Calculated properties

With MACE-MPA-0 (machine-learned potential), we obtain for ordered Hf0.75Ti0.25N in Cmmm (+2% equibiaxial strain in (100), other strain components zero) an energy relative to the unstrained cell of 16.79 meV/atom and a mean in-plane stress, positive in tension of 11.43 GPa.
Calculations on beta-Si3N4 in P63/m (started as P63) with DFT (PBE) yield a theoretical band gap of 4.25 eV. Experimentally, Si3N4 (cubic spinel, Fd-3m) has a band gap of 4.8 eV (powder, soft X-ray absorption and emission spectroscopy).
With DFT (PBE), we obtain for hcp Ir in P63/mmc (under biaxial strain of -3% in the (11-20) plane) a density of states within about 0.2 eV of the Fermi level of 1.211 states/eV per atom, an energy relative to the unstrained cell of 56.62 meV/atom and a mean in-plane stress, positive in tension of -20.79 GPa.
With DFT (PBE), we obtain for ordered Sn0.1Si0.9 in I-4m2 a density of 2.832 g/cm³, a mean distance to the nearest neighbour of 2.401 Å, a lattice constant a of 3.943 Å, a lattice constant c of 28.02 Å and a mean distance from the Sn site to its 4 nearest neighbours of 2.559 Å.
Calculations on a free-standing 2D crystal of MoTeSe with HSE06 hybrid DFT yield an ionization potential of 5.39 eV.
With PBE+U, we obtain for BiNiWO6 in C2/m a net moment of 0.18 μB per atom.
With DFT (PBE), we obtain for NbTi2Si6 in C222 (uniaxial strain ∥ [010]: -0.75%) a density of states within about 0.2 eV of the Fermi level of 0.308 states/eV per atom, an energy relative to the unstrained cell of 0.924 meV/atom and a uniaxial stress, positive in tension of -2.540 GPa.
Calculations on BVO4 in I-4 (pressurized to 2 GPa) with DFT (PBE) (remark: doubtful) yield a mean electron mass of 2.66 electron masses.
Calculations on ordered Ge0.75Si0.25O2 in C2 with r2SCAN meta-GGA yield a volume of 14.5 Å³ per atom.
With MACE-MPA-0 (machine-learned potential), we obtain for Zn2As2O7 in C2/m an energy of formation of -1.44 eV per atom.
Calculations on LiAg2Al in P4/mmm (+1.5% equibiaxial strain in (001), other strain components zero) with DFT (PBE) (remark: without LO-TO splitting) yield a top optical phonon of 341 cm⁻¹.
With DFT (PBEsol), we obtain for Na2SiO3 in Cmc21 a theoretical smallest direct gap of 4.045 eV.
Calculations on ordered Sn0.25Si0.25Ge0.5 in P3m1 (under biaxial strain of -1% in the (0001) plane) with DFT (PBE) yield a volume of 25.4 Å³ per atom.
Calculations on MgCr4O8 in F-43m with PET-OMat-S (machine-learned potential) yield a volume of 11.5 Å³ per atom.
With r²SCAN+D3(BJ), we obtain for Ba6GaN5 in P63/mcm a volume of 24.5 Å³ per atom.
Calculations on Nowotny–Juza LiZnP with rSCAN yield a bulk modulus of 71 GPa.